First-principles data

* LaPd2Ge2 [I4/mmm], +4.5% shear strain between [100] and [001]: PBE density of states within about 0.2 eV of the Fermi level 0.565 states/eV per atom, energy relative to the unstrained cell 6.095 meV/atom, shear stress 2.166 GPa
* TaTi3Si4 [Pmmm]: PBE density of states within about 0.2 eV of the Fermi level 0.569 states/eV per atom
* ZrTi3Si4 [Pm], +2.4% biaxial strain in the (001) plane: PBEsol volume 15.7 Å³/atom
* AgCuBr2 [P3m1], +1.5% biaxial strain in the (0001) plane, other dimensions held: optB88-vdW hole mass (harmonic mean over directions) 0.713 m_e
* PdNi6 [R-3]: MACE-MPA-0 (machine-learned potential) bulk modulus 202 GPa
* Sc7InN8 [C2/m]: PBE volume 11.7 Å³/atom
* wurtzite CdTe [P63mc]: revPBE+D3 volume 34.1 Å³/atom; vs experimental value: CdTe (F-43m): volume 34.01 Å³/atom (diffraction)
* Li2PbNP [P4/mmm]: PBE formation energy 0.00 eV/atom
* Cr2OSeBr2 [Pmm2]: PBE net magnetic moment 1.00 μB/atom
* K4ZnP2 [R-3m], +1% biaxial strain in the (0001) plane: RPBE calculated band gap 1.10 eV
* L10 NiFe [P4/mmm], -4.5% biaxial strain in the (001) plane: PBE net magnetic moment 1.46 μB/atom; vs experimental value: unstrained Fe0.5Ni0.5 (alloy, Fm-3m): saturation moment per atom 1.69 μB (experimental value quoted from Swartzendruber et al.)
* Ge3Si [P-3m1], +1.6% uniaxial strain along [0001], other dimensions held: Tersoff (force field) lowest optical phonon at the zone centre (negative if imaginary) 79.08 cm⁻¹